Task: estimate the HSE06 result for Mg2Cd5STe6 [R3m] (-1.2% biaxial strain in the (0001) plane).
Answer: lowest optical phonon at the zone centre (negative if imaginary) 17.39 cm⁻¹

Q: What does PBEsol give for orthorhombic YGe3 [#63] (+1.6% biaxial strain in the (010) plane)?
A: The longest distance from Y to its first shell of neighbours is 3.212 Å and the strain normal to the (010) plane is -1.061 %.

Q: What does r²SCAN give for BaCo2Ge2 [I4/mmm] (on the lattice of CaCo2Ge2)?
A: The density of states within about 0.2 eV of the Fermi level is 0.491 states/eV per atom.

Task: estimate the LDA result for cubic IrPt [#221] (remark: without LO-TO splitting).
Answer: top optical phonon 142 cm-1

Task: estimate the r²SCAN result for rhombohedral Mo2SnN [#160].
Answer: density of states within about 0.2 eV of the Fermi level 0.698 states/eV per atom, mean Fermi velocity 3.271 10⁵ m/s, Drude plasma energy (mean over directions) 4.322 eV, Drude plasma energy (in the basal plane) 4.426 eV, Drude plasma energy (along c) 4.108 eV and resistivity times mean free path, ρλ (mean over directions) 11.14 10⁻¹⁶ Ω m²

Q: What does PET-OMAD-S (machine-learned potential) give for InAl2P3 [Imm2]?
A: The mean lattice thermal conductivity at 300 K is 26.25 W/(m K) and the mean lattice thermal conductivity at 300 K with a single isotope of each element is 26.30 W/(m K).

Task: estimate the PBEsol result for Hf2GaSb3 [P-4m2] (at 3 GPa) (remark: without LO-TO splitting).
Answer: top optical phonon 213 cm-1

Q: What does r²SCAN give for trigonal Hf6N2O [#162]?
A: The density of states within about 0.4 eV of the Fermi level is 0.598 states/eV per atom.

Q: What does OFR2 give for rhombohedral CdMg2S2Se [#160] (at 4 GPa)?
A: The volume is 22.7 Å³/atom.

Q: What does M06-SX give for tetragonal Si3C [#115]?
A: The calculated band gap is 0.00 eV.

Q: What does MACE-MPA-0 (machine-learned potential) give for tetragonal Ga5N4Sb [#119] (remark: doubtful: it relaxed to a cell whose proportions differ from the given one's by over 8%; without LO-TO splitting)?
A: The top optical phonon is 589 cm-1.

Task: estimate the TM result for tetragonal VAg [#129].
Answer: energy of formation 0.22 eV/atom

Q: What does LAK give for trigonal ScAl5N6 [#156] (+3% biaxial strain in the (0001) plane)?
A: The calculated smallest direct gap is 3.723 eV.

Task: estimate the r²SCAN+SOC result for tetragonal TiNbIr6 [#123].
Answer: volume 14.5 Å³/atom

Task: estimate the PBEsol on HSE06 bands + spin-orbit coupling result for tetragonal ScAlN2 [#123] (-0.8% biaxial strain in the (001) plane).
Answer: electron mobility at 300 K (mean over directions) 329.4 cm²/(V s), electron mobility at 300 K (in the strained plane, on average) 467.2 cm²/(V s), electron mobility at 300 K (normal to the strained plane) 53.83 cm²/(V s), hole mobility at 300 K (mean over directions) 209.8 cm²/(V s), hole mobility at 300 K (in the strained plane, on average) 274.2 cm²/(V s) and hole mobility at 300 K (normal to the strained plane) 81.10 cm²/(V s)

Task: estimate the MACE-MPA-0+D3(BJ) (machine-learned potential) result for Ba2LuPO6 [Fm-3m].
Answer: volume 12.5 Å³/atom

Q: What does PET-MAD-S 1.6+D3(BJ) (machine-learned potential) give for monoclinic K2CdThTe3S [#6]?
A: The shear modulus (Hill average) is 14.44 GPa, the Young's modulus (Hill average) is 35.88 GPa, the highest zone-centre vibration of the computed cell is 368.9 cm⁻¹, the Poisson's ratio (Hill average) is 0.242, the longitudinal speed of sound in a polycrystal is 2.915 km/s and the transverse speed of sound in a polycrystal is 1.700 km/s.

Task: estimate the PET-OMAD-S (machine-learned potential) result for half-Heusler TiIrAs (at 8 GPa).
Answer: lowest optical phonon at the zone centre (negative if imaginary) 203.1 cm⁻¹

Q: What does r²SCAN give for tetragonal RuNi3Si2 [#99]?
A: The energy of formation is -0.48 eV/atom.

Q: What does LDA give for monoclinic BeCuAlSe3 [#8]?
A: The mean electron mass is 0.14 m_e.

Task: estimate the r²SCAN result for tetragonal LaCoGe3 [#107].
Answer: density 7.436 g/cm³, mean distance to the nearest neighbour 2.488 Å, lattice constant a 4.342 Å, lattice constant c 9.851 Å and mean distance from the Ge site to its first shell of neighbours 2.342 Å
Measurements on LaCoGe3 (I4mm) find a = 4.351, c = 9.872 Å (tetragonal BaNiSn3 type, 300 K, powder X-ray diffraction).

Q: What does r²SCAN give for tetragonal CuInSiS4 [#82]?
A: The density is 3.642 g/cm³, the mean distance to the nearest neighbour is 2.209 Å, the lattice constant a is 5.596 Å, the lattice constant c is 9.745 Å and the mean distance from the S site to its 3 nearest neighbours is 2.308 Å.

Task: estimate the r²SCAN result for tetragonal Ga3BP4 [#115] (+2.25% biaxial strain in the (001) plane, other dimensions held).
Answer: lowest optical phonon at the zone centre (negative if imaginary) 96.48 cm⁻¹

Q: What does PET-MAD-S 1.6+D3(BJ) (machine-learned potential) give for trigonal Ga2AlAs3 [#156] (at 1 GPa)?
A: The volume is 22.2 Å³/atom.